| Crystal | Symmetry | Case | Functional | Remark | Calculated E_g^dir [eV] | experiment |
|---|---|---|---|---|---|---|
| ordered Fe2Si1.5Ge1.5 | #21 | uniaxial strain ε = +1.5% along [001] | TPSSh | - | 0.707 | - |
| Ge2H7NS | Cc | - | evGW0@r2SCAN | - | 5.075 | - |
| Y6ScInN8 | P2/m | -1.5% biaxial strain in the (100) plane | HSE06 hybrid DFT | - | 1.434 | - |
| LiSeAsO | #8 | - | MS2 | - | 1.045 | - |
| ordered Ga0.75Al0.25P0.5Sb0.25As0.25 | #1 | under 2 GPa pressure | ωB97X | - | 5.319 | - |
| InGaAlSb3 | #8 | uniaxial strain ε = -1.5% along [001] | HSE06 hybrid DFT | doubtful: the k-mesh, or the interpolation on it, may be too coarse | 1.020 | - |
| MgGeO3 (magnesium metagermanate) | #11 | uniaxial strain ε = +1.5% along [010] | SCAN0 | - | 6.264 | unstrained MgGeO3 (Pbca): optical gap 5.68 eV (polycrystal, 295 K, diffuse reflectance) |
| ordered Cs1.5Na0.5AuSb | #6 | - | PBEsol+D3 | - | 0.975 | - |
| C7H4Cl2O | #4 | (001) biaxial strain, ε = -1.5% | HISS | - | 4.197 | - |
| C10H10Br6IN2P | #12 | - | vdW-DF3-opt2 | - | 0.743 | - |
| C2H2N2O | #62 | under 2 GPa pressure | HSE06+D3 | - | 5.323 | - |
| PbSn2Se2Te | P3m1 | - | HSE06 hybrid DFT | doubtful: the cell may not be fully relaxed | 0.254 | - |
| ordered In2.5Al0.5BN4 | #156 | under 3 GPa pressure | r2SCANh | - | 0.809 | - |
| BaNiO3 (barium nickel trioxide) | #186 | +2% equibiaxial strain in (10-10), other strain components zero | DD-PBE0 | - | 3.070 | - |
| ordered InSe0.25S0.75 | #8 | - | HSE06+D3(BJ) | - | 1.406 | - |
| InAl3P3Sb | Pmm2 | on the lattice of InAl3P3As | MS2 | - | 1.170 | - |